Calculated properties

Si2GeSn (P3m1), -1.5% biaxial strain in the (0001) plane / DFT (PBEsol) / electronic density of states near the Fermi level (within about 0.2 eV) 0.253 states/eV per atom / strain energy per atom 4.430 meV atom⁻¹ / avg. in-plane stress (+ = tension) -1.889 GPa
ordered Mg<sub>0.75</sub>Zn<sub>0.25</sub>Se (#221) / DFT (PBEsol) (remark: doubtful) / electronic density of states near the Fermi level (within about 0.2 eV) 0.061 states/eV per atom
ordered Ta<sub>0.5</sub>Nb<sub>0.5</sub>P (#25), +0.8% strain applied along the [010] axis / DFT (PBE) / electronic density of states near the Fermi level (within about 0.2 eV) 0.177 states/eV per atom / strain energy per atom 0.958 meV atom⁻¹ / σ (uniaxial, tension positive) 2.334 GPa
HfZrN2 (P4/mmm) / DFT (PBEsol) / electronic density of states near the Fermi level (within about 0.2 eV) 0.318 states/eV per atom / mean Fermi velocity ⟨v<sub>F</sub>⟩ 9.868 10⁵ m/s
TiN (Fm-3m), on the lattice of ZrN / DFT (r2SCAN) / electronic density of states near the Fermi level (within about 0.2 eV) 0.592 states/eV per atom / mean Fermi velocity ⟨v<sub>F</sub>⟩ 5.434 10⁵ m/s / G<sub>H</sub> 83.88 GPa / modulus of elasticity (Hill average) 190.3 GPa / second-order elastic constant C<sub>11</sub> 141.1 GPa / second-order elastic constant C<sub>12</sub> 59.63 GPa [experimental value: unstrained TiN (NaCl type, Fm-3m): Young's modulus 390 GPa; unstrained TiN (cubic, Fm-3m): shear modulus 192 GPa]
Ga<sub>2</sub>AlNAs<sub>2</sub> (#156) / TPSS / electronic density of states near the Fermi level (within about 0.2 eV) 0.101 states/eV per atom
ZrTa2TiSi4 (Pmm2) / DFT (PBEsol) (remark: doubtful: the k-mesh, or the interpolation on it, may be too coarse) / electronic density of states near the Fermi level (within about 0.2 eV) 0.478 states/eV per atom
Ag<sub>3</sub>In<sub>3</sub>Sn<sub>2</sub> (#25), pressure: 4 GPa / DFT (PBE) / electronic density of states near the Fermi level (within about 0.2 eV) 0.355 states/eV per atom
LaFeO<sub>3</sub> (#167) / DFT (PBE) / electronic density of states near the Fermi level (within about 0.2 eV) 0.538 states/eV per atom / spin polarization P close to the Fermi level -63.34 % / maximum atom-resolved spin moment 2.507 Bohr magnetons [experimental value: LaFeO3 (orthorhombic perovskite, Pnma): ordered moment 4.6 μB (for Fe)]
AuCu3-type ScIn<sub>3</sub> (#221) / PBE+SOC / electronic density of states near the Fermi level (within about 0.2 eV) 0.514 states/eV per atom
NiGa<sub>2</sub>SnO<sub>6</sub> (#187) / optB88-vdW / electronic density of states near the Fermi level (within about 0.2 eV) 0.127 states/eV per atom
Ge<sub>3</sub>Si<sub>2</sub>C<sub>3</sub> (#6), biaxially strained by +2.4% in the (100) plane / DFT (LDA) / electronic density of states near the Fermi level (within about 0.2 eV) 0.034 states/eV per atom
PtNiSi (F-43m), at 2.5 GPa / DFT (LDA) / electronic density of states near the Fermi level (within about 0.2 eV) 0.568 states/eV per atom / mean Fermi velocity ⟨v<sub>F</sub>⟩ 7.008 10⁵ m/s
ReVS2Se2 (P3m1) / DFT (LDA) / electronic density of states near the Fermi level (within about 0.2 eV) 0.737 states/eV per atom
Ta<sub>2</sub>MoSi<sub>6</sub> (#21) / DFT (PBE) / electronic density of states near the Fermi level (within about 0.2 eV) 0.308 states/eV per atom
Mg3Cd (Pm-3m), +1.6% uniaxial strain along [001] / DFT (PBEsol) / electronic density of states near the Fermi level (within about 0.2 eV) 0.410 states/eV per atom / mean Fermi velocity ⟨v<sub>F</sub>⟩ 10.36 10⁵ m/s / strain energy per atom 0.970 meV atom⁻¹ / σ (uniaxial, tension positive) 0.602 GPa